DFT results

[TM] Au2AsPS8 in #81: E_form = 0.00 eV atom⁻¹
[DFT-r2SCAN] CsKRhF6 in P3m1 (remark: doubtful): volume = 16.9 Å³/atom
[DFT-r2SCAN] TiNb2GeC4 in #156, lattice parameters set to Nb2TiSiC4 values: mean NN distance = 2.019 Å, mean bond length between the Ge site and its 4 nearest neighbours = 1.999 Å
[PET-OMat-S (machine-learned potential)] Co3V in #139: arithmetic mean of the Voigt and Reuss shear moduli = 114.3 GPa, Young's modulus (Voigt–Reuss–Hill average) = 287.5 GPa, C11 = 290.9 GPa, C12 = 158.4 GPa, C13 = 149.6 GPa, C33 = 283.1 GPa
[MACE-MPA-0 (machine-learned potential)] SnIrRuMg in #216: lowest optical-branch frequency at the BZ center (negative for an imaginary mode) = 144.0 cm-1
[HSE06+BSE] ilmenite-type ZnSiO3 in R-3, +1% biaxial strain in the (10-10) plane: n(589 nm) with excitonic effects = 1.937; vs experiment: unstrained ZnSiO3 (amorphous): refractive index 1.65 (at 589 nm)
[DFT-HSE06] SnTi4SiC2 in #187: volume = 13.6 Å³/atom
[DFT (LDA)] InAg2Ca3 in #123 (remark: doubtful): average DOS within approximately ±0.2 eV of the Fermi level = 0.654 states/eV per atom
[DFT-PBEsol] Cs2NaSbBr6 in Fm-3m: directional harmonic mean hole mass ⟨1/mh*⟩⁻¹ = 1.604 m_e, arithmetic mean of the Voigt and Reuss shear moduli = 8.62 GPa, Young's modulus (Voigt–Reuss–Hill average) = 22.18 GPa, C11 = 36.82 GPa, C12 = 7.58 GPa
[DFT-PBEsol] Co7Mn in #225, (110) biaxial strain, ε = -0.5%: volume = 10.4 Å³/atom
[DFT-r2SCAN] TiHfN2O in #107: C33 = 276.1 GPa, C44 = 23.93 GPa, isotropic Poisson ratio (VRH) = 0.378, longitudinal wave velocity of the polycrystalline aggregate = 6.393 km s⁻¹, aggregate shear-wave velocity VS = 2.832 km s⁻¹, θD^el = 380.4 K
[DFT-r2SCAN] MgTi2TaO6 in R3, +1.6% biaxial strain in the (0001) plane, other dimensions held: mean NN distance = 2.031 Å, distance from oxygen to the closest atom in its first coordination shell = 1.993 Å, longest O bond length in the first coordination shell = 2.176 Å
[MACE-MPA-0 (machine-learned potential)] SnPd3 in #194: volume = 16.6 Å³/atom; vs experiment: SnPd3 (Pm-3m): volume 15.61 Å³/atom (diffraction)
[PBEsol0+SOC] LuAsO3 in #160: bulk modulus = 85 GPa
[SevenNet-l3i5 (machine-learned potential)] MgCaLi2I6 in #146: lowest optical-branch frequency at the BZ center (negative for an imaginary mode) = 41.26 cm-1
[SOGGA11] Al7As3Sb4 in R3 (remark: doubtful: it includes the strain energy of another functional's geometry): E_form = -0.36 eV atom⁻¹